Calculated properties

PET-OMat-S (machine-learned potential) gives CdGeN2 [R-3m] a formation energy of 0.69 eV per atom.
SevenNet-0 (machine-learned potential) gives ScGaCO [R-3m] a formation energy of -1.40 eV per atom.
r2SCAN gives WNbZrSnS8 [P-1] a formation energy of -0.99 eV per atom.
PBEsol gives Ba2CaH6 [Fm-3m] a formation energy of -0.39 eV per atom.
OFR2 gives ordered ZnSe0.25Te0.75 [R-3m] (remark: doubtful: it includes the strain energy of another functional's geometry) a formation energy of -0.26 eV per atom.
PBEsol predicts that Sr3PbSe4 [Pmmm] has a formation energy of -1.69 eV per atom.
r2SCAN predicts that Al7Sb [P-6m2] has a formation energy of 0.18 eV per atom.
PBEsol predicts that HfZr2S3Se3 [P3m1] (remark: doubtful: it includes the strain energy of another functional's geometry) has a formation energy of -1.51 eV per atom.
SCAN gives MoAs2 [P-6m2] a formation energy of -0.20 eV per atom.
vdW-DF2 predicts that Mg3PI3 [Pm] has a formation energy of -1.19 eV per atom.
PBEsol predicts that Ag5Cu [P4/mmm] has a formation energy of 0.03 eV per atom.
r2SCAN+rVV10 gives TiNi [P4/nmm] a formation energy of -0.28 eV per atom. When TiNi (Pm-3m) is measured, the formation enthalpy is -62.19 kJ/mol (solution calorimetry in liquid Al).
HSE06 gives Cu2GeS3 [Imm2] (remark: doubtful: it includes the strain energy of another functional's geometry) a formation energy of -0.43 eV per atom. Measurements on Cu2GeS3 (Cc) find a formation enthalpy of -214 kJ/mol (by electromotive force measurements).
PBEsol predicts that Ba2Ga3Sn [Pmm2] has a formation energy of -0.56 eV per atom.
r2SCAN gives BaCa2PBi [P4mm] a formation energy of -1.18 eV per atom.
r2SCAN gives InGa3BAs5 [R3m] a formation energy of -0.21 eV per atom.
PBEsol predicts that PdSnBi2 [Cmmm] has a formation energy of -0.06 eV per atom.
r2SCAN predicts that AuNiO2 [P63/mmc] has a formation energy of -0.78 eV per atom.
PBEsol gives Al3BP3Sb [P3m1] a formation energy of -0.09 eV per atom.
HSE06 predicts that PtGaAl2 [Cmcm] has a formation energy of -0.67 eV per atom.
vdW-DF2 predicts that Rb2LiIrBr6 [P-3m1] has a formation energy of -1.45 eV per atom.
r2SCAN predicts that InGaAsBi [I212121] has a formation energy of -0.18 eV per atom.
PET-MAD-S 1.6 (machine-learned potential) gives CsAlBiH [P3m1] a formation energy of -0.39 eV per atom.
r2SCAN+rVV10 gives NbCuNi6 [Cmmm] a formation energy of -0.05 eV per atom.
r2SCAN gives Mn2AlB2 MAB phase a formation energy of -0.36 eV per atom.
r2SCAN gives MnPd5 [Cmmm] a formation energy of -0.28 eV per atom.
HSE06 predicts that InBNP [Pmc21] (remark: doubtful: it includes the strain energy of another functional's geometry) has a formation energy of -0.10 eV per atom.
LDA predicts that HfTiP [P-62m] has a formation energy of -1.22 eV per atom.
SCAN gives NbWV2Ge2 [P4mm] a formation energy of -0.28 eV per atom.
TM predicts that Y2CoNiSe6 [R-3] has a formation energy of -1.00 eV per atom.
SevenNet-0 (machine-learned potential) gives Mg3ZnO4 [I-42m] a formation energy of -2.35 eV per atom.
r2SCAN gives Ba2SrSiCl2 [Immm] (remark: doubtful: it includes the strain energy of another functional's geometry) a formation energy of -1.67 eV per atom.